When Sr<sub>4</sub>CdS<sub>5</sub> in I4/mmm is calculated with DFT-HSE06, the compression modulus is 54 GPa.
When stannite Ag<sub>2</sub>CoSnS<sub>4</sub> (-1.6% equibiaxial strain in (100)) is calculated with DFT-HSE06, the c is 11.96 Å, the ρ is 4.748 g/cc, the mean NN distance is 2.402 Å, the shortest center-to-vertex distance in the S coordination polyhedron is 2.343 Å, the distance from sulfur to the furthest atom in its first coordination sphere is 2.548 Å and the perpendicular strain ε<sub>⊥</sub> along the (100) normal is 2.289 %.
We ran SG4 on SrPd in Cmcm and found that its volume is 26.5 Å^3/atom.
We ran HSE12 on Cd2BeSeTe2 in P3m1 and found that its calculated VBM–CBM gap is 1.73 eV.
We ran PET-MAD-S 1.6 (machine-learned potential) on KInC<sub>2</sub>O<sub>6</sub> in R-3 (+0.8% equibiaxial strain in (0001)) and found that its ΔE vs. the undeformed cell is 0.598 meV per atom and its mean in-plane stress σ<sub>∥</sub> (positive = tensile) is 0.902 GPa.
When dihafnium silicide in I4/mcm is calculated with DFT-PBEsol, the electronic density of states near the Fermi level (within about 0.2 eV) is 0.416 states/eV per atom.
We ran SCAN on SrZnHgAl<sub>2</sub> in Cmcm (remark: doubtful: it includes the strain energy of another functional's geometry) and found that its heat of formation is -0.44 eV/atom.
We ran DFT-r2SCAN on TaTi<sub>3</sub>Si<sub>4</sub> in Pm and found that its λ is 0.379 and its electron mean free path λ (300 K) is 5.892 nm.
We ran DFT-PBEsol on BeMg<sub>3</sub>Te<sub>4</sub> in P-43m and found that its calculated VBM–CBM gap is 2.37 eV.
When Y2InAlS6 in R3 is calculated with MACE-MPA-0+D3(BJ) (machine-learned potential), the compression modulus is 75 GPa.
When Ir<sub>2</sub>B<sub>3</sub> in P6<sub>3</sub>/mmc is calculated with DFT-r2SCAN, the heat of formation is -0.14 eV/atom.
We ran DFT-r2SCAN on Sc<sub>2</sub>CH<sub>2</sub> in P-3m1 (-0.5% equibiaxial strain in (0001)) and found that its volume is 10.7 Å^3/atom.
We ran r²SCAN+D3(BJ) on Sc<sub>3</sub>AsS<sub>2</sub>Se<sub>4</sub> in Cm and found that its shortest center-to-vertex distance in the As coordination polyhedron is 2.415 Å and its distance from arsenic to the furthest atom in its first coordination sphere is 2.520 Å.
When Ta<sub>2</sub>Nb<sub>4</sub>C<sub>3</sub> in P3m1 is calculated with DFT-r2SCAN, the heat of formation is -0.66 eV/atom.
We ran DFT-PBEsol on ordered Mg<sub>0.75</sub>Cd<sub>0.25</sub>O in Imm2 and found that its ε<sub>s</sub> is 9.7.
We ran DFT (LDA) on ordered Sn<sub>0.125</sub>Si<sub>0.375</sub>Ge<sub>0.5</sub> in Pm (remark: doubtful: it includes the strain energy of another functional's geometry) and found that its heat of formation is 0.05 eV/atom.
When Rb2SbF5 in Cmcm is calculated with PET-MAD-S 1.6 (machine-learned potential), the G<sub>H</sub> is 12.27 GPa, the polycrystalline Young's modulus (Hill) is 31.64 GPa, the Voigt-Reuss-Hill Poisson ratio ν<sub>VRH</sub> is 0.289, the longitudinal sound velocity v<sub>l</sub> (polycrystalline) is 3.093 km/s, the speed of sound (shear waves, polycrystal) is 1.684 km/s and the Debye temperature (elastic) is 211.1 K.
When ordered K<sub>2</sub>S<sub>0.5</sub>Se<sub>0.5</sub> in R-3m is calculated with DFT-r2SCAN, the calculated minimum direct energy gap is 2.630 eV.
We ran DFT-HSE06 on Sr<sub>4</sub>SiGeO<sub>8</sub> in F222 (applied [100]–[001] shear of +1.5%) (remark: without LO-TO splitting) and found that its top zone-centre optical mode is 889 cm^-1.
When Pb<sub>3</sub>Sn<sub>2</sub>S<sub>2</sub>Se<sub>3</sub> in R3m (-1% equibiaxial strain in (11-20)) is calculated with DFT-PBEsol, the volume is 26.1 Å^3/atom.
We ran DFT-HSE06 on MoP in Pnma and found that its lowest q = 0 optical phonon frequency ν<sub>opt</sub> (minus sign if imaginary) is 171.6 cm^-1.
We ran DFT-HSE06 on ZrSi<sub>5</sub>N<sub>8</sub> in F-43m and found that its heat of formation is -0.95 eV/atom.
We ran r²SCAN+SOC on BGe<sub>2</sub>P in I-42d and found that its calculated VBM–CBM gap is 0.60 eV.
When Sn<sub>3</sub>Hg<sub>2</sub>PbS<sub>6</sub> in P-31m is calculated with HISS+SOC (remark: doubtful: it relaxed to a cell whose proportions differ from the given one's by over 8%), the calculated VBM–CBM gap is 0.00 eV.
When NaC2O2 in C2/m is calculated with evGW0@r²SCAN, the calculated VBM–CBM gap is 5.29 eV.
When fluorite-type platinum dialuminide in Fm-3m (uniaxially strained by -1.2% along [111]) is calculated with DFT-HSE06, the volume is 17.1 Å^3/atom. In experiments on unstrained PtAl2 (Fm-3m), the volume is 17.20 Å³/atom (diffraction).
We ran DFT-r2SCAN on Zr2Se in P63/mmc (+1.5% biaxial strain in the (11-20) plane) and found that its volume is 22.3 Å^3/atom. In experiments on unstrained Zr2Se (Pnnm), the volume is 19.98 Å³/atom (diffraction).
When tetragonal zircon BiVO4 in I41/amd is calculated with DD-RSH-CAM, the calculated VBM–CBM gap is 4.65 eV.
When ordered Cs<sub>0.5</sub>Rb<sub>0.5</sub>O in C222<sub>1</sub> is calculated with DFT (LDA) (remark: doubtful: it includes the strain energy of another functional's geometry), the heat of formation is -1.33 eV/atom.
We ran DFT-HSE06 on ZrZn<sub>2</sub>Si in P4/mmm and found that its elastic stiffness constant C<sub>13</sub> is 63.57 GPa, its elastic stiffness constant C<sub>33</sub> is 180.8 GPa, its elastic stiffness constant C<sub>44</sub> is 75.79 GPa, its Voigt-Reuss-Hill Poisson ratio ν<sub>VRH</sub> is 0.231, its longitudinal sound velocity v<sub>l</sub> (polycrystalline) is 5.742 km/s and its speed of sound (shear waves, polycrystal) is 3.395 km/s.
We ran RPA@r²SCAN on MoRh in P4/mmm and found that its heat of formation is -0.18 eV/atom.
When TaNb<sub>2</sub>Ge<sub>6</sub> in C222 is calculated with PET-OMat-S (machine-learned potential), the heat of formation is -0.31 eV/atom.